{"compound": "CSe2", "space_group": "#60", "method": "RS-DDH", "calculated energy gap [eV]": 4.2}
{"compound": "C10H10AuN2S8", "space_group": "#2", "method": "HSE06+D3(BJ)", "calculated energy gap [eV]": 0.4}
{"compound": "Co2FeHf3", "space_group": "#164", "method": "DFT-PBEsol", "V/N [A^3/atom]": 15}
{"compound": "Ta3NaRb2Se9", "space_group": "#164", "method": "AM05", "electronic density of states near the Fermi level (within about 0.4 eV) [states/eV per atom]": 0.385}
{"compound": "Cu5AgNi", "space_group": "#160", "system": "-1% biaxial strain in the (0001) plane", "method": "DFT-r2SCAN", "electronic density of states near the Fermi level (within about 0.2 eV) [states/eV per atom]": 0.416, "elastic strain energy [meV per atom]": 2.240, "avg. in-plane stress (+ = tension) [GPa]": -3.184}
{"compound": "WCuO3F2", "space_group": "#11", "method": "CAM-B3LYP", "largest local spin magnetic moment μ_spin [Bohr magnetons]": 0.812}
{"compound": "CaY2ZrO6", "space_group": "R3", "method": "LAK", "remark": "doubtful", "reciprocal of the direction-averaged inverse hole effective mass [m₀]": 2.846}
{"compound": "CrCa2SbO6", "space_group": "#12", "system": "spins parallel", "method": "DFT-r2SCAN", "V/N [A^3/atom]": 12}
{"compound": "V2Fe2O7", "space_group": "#15", "method": "DFT-HSE06", "remark": "doubtful", "calculated energy gap [eV]": 1.1}
{"compound": "AlLaO3", "space_group": "#11", "method": "GAM", "formation energy per atom [eV atom⁻¹]": -2.8, "measured": "La2Al2O6 (R-3c): formation enthalpy -3588 kJ/mol, or -3.7185 eV/atom (298 K)"}
{"compound": "CuNi2Rh4Co", "space_group": "#99", "method": "DFT-PBEsol", "transverse acoustic velocity vT in polycrystalline form [km/s]": 3.173, "elastic Debye temperature θD [K]": 458.8}
{"compound": "Mo2NbSe4Te2", "space_group": "#187", "system": "+0.8% uniaxial strain along [11-20]", "method": "r2SCAN+D3(BJ)", "magnetic moment [μB per atom]": 0.1}
{"compound": "GaFe4Ti3", "space_group": "#123", "system": "+4.5% biaxial strain in the (001) plane, other dimensions held", "method": "DFT-r2SCAN", "reflectance (589 nm) [%]": 57.95, "refractive index at 589 nm": 4.900, "extinction coefficient k at 589 nm": 3.436, "refractive index at 193 nm": 1.243, "extinction coefficient k at 193 nm": 2.114}
{"compound": "Mg2AlBiO6", "space_group": "R3", "system": "+1.6% biaxial strain in the (0001) plane", "method": "DFT-PBEsol", "electron effective mass [m₀]": 0.37}
{"compound": "delta-GaSe", "space_group": "P63mc", "system": "+3% shear strain between [1-100] and [11-20]", "method": "HSE06+D3(BJ)", "calculated direct band gap [eV]": 1.839, "measured": "GaSe (P63mc): band gap 3.5 eV (film, 1 layer, 77 K, scanning tunnelling spectroscopy)"}
{"compound": "Ni2Sc2Ge3", "space_group": "#63", "method": "DFT-PBEsol", "electronic density of states near the Fermi level (within about 0.4 eV) [states/eV per atom]": 0.456, "GH [GPa]": 75.93, "modulus of elasticity (Hill average) [GPa]": 190.1, "Poisson's ratio (Voigt–Reuss–Hill average)": 0.252, "speed of sound (longitudinal, polycrystalline) [km/s]": 5.918, "transverse acoustic velocity vT in polycrystalline form [km/s]": 3.408}
{"compound": "Sr4PBiS", "space_group": "#107", "method": "DFT-HSE06", "V/N [A^3/atom]": 35}
{"compound": "Si3Ge5", "space_group": "R3m", "method": "DFT-r2SCAN", "calculated energy gap [eV]": 0.6}
{"compound": "Ba2HfO4", "space_group": "I4/mmm", "system": "+1% biaxial strain in the (110) plane", "method": "GW (G₀W₀@PBE)", "calculated direct band gap [eV]": 4.894}
{"compound": "In2Zn2N2SO", "space_group": "#6", "method": "DFT-r2SCAN", "V/N [A^3/atom]": 16}
{"compound": "AuCaF5", "space_group": "#2", "method": "DFT-HSE06", "remark": "doubtful", "electron effective mass [m₀]": 3.08}
{"compound": "ZnPd3Mg4", "space_group": "#166", "method": "DFT (LDA)", "electronic density of states near the Fermi level (within about 0.2 eV) [states/eV per atom]": 0.349}
{"compound": "Al3Ga2InP6", "space_group": "#146", "method": "PET-MAD-S 1.6+D3(BJ) (machine-learned potential)", "remark": "without LO-TO splitting", "highest-frequency Γ mode without LO–TO splitting [cm-1]": 433}
{"compound": "Co3Si", "space_group": "#194", "system": "-1.5% uniaxial strain along [1-100]", "method": "DFT-r2SCAN", "⟨ε⊥⟩ [%]": 0.395}
{"compound": "BeSe", "space_group": "P63/mmc", "method": "HISS", "V/N [A^3/atom]": 15}
{"compound": "Ge6SnTe8", "space_group": "R-3", "system": "+1.5% shear strain between [11-20] and [0001]", "method": "r2SCAN0", "calculated direct band gap [eV]": 1.151}
{"compound": "Cu7Au", "space_group": "#225", "method": "DFT-HSE06", "remark": "doubtful: it includes the strain energy of another functional's geometry", "formation energy per atom [eV atom⁻¹]": 0.0}
{"compound": "Mn3Ru5", "space_group": "#139", "method": "MACE-MPA-0 (machine-learned potential)", "remark": "not the ground state", "V/N [A^3/atom]": 13}
{"compound": "Mn4GeC2As", "space_group": "#187", "method": "DFT-r2SCAN", "magnetic moment [μB per atom]": 1.2}
{"compound": "Al3Au2PtZr2Hf", "space_group": "#38", "system": "-1.5% biaxial strain in the (001) plane", "method": "DFT-PBEsol", "V/N [A^3/atom]": 18}
{"compound": "Cu3AgMo2Ti2", "space_group": "#99", "method": "RPA@r2SCAN", "formation energy per atom [eV atom⁻¹]": 0.1}
{"compound": "ZnCo5Fe2", "space_group": "#139", "method": "MACE-MPA-0 (machine-learned potential)", "single-crystal elastic constant C44 [GPa]": 123.2, "Poisson's ratio (Voigt–Reuss–Hill average)": 0.316, "speed of sound (longitudinal, polycrystalline) [km/s]": 5.889, "transverse acoustic velocity vT in polycrystalline form [km/s]": 3.055, "elastic Debye temperature θD [K]": 448.5}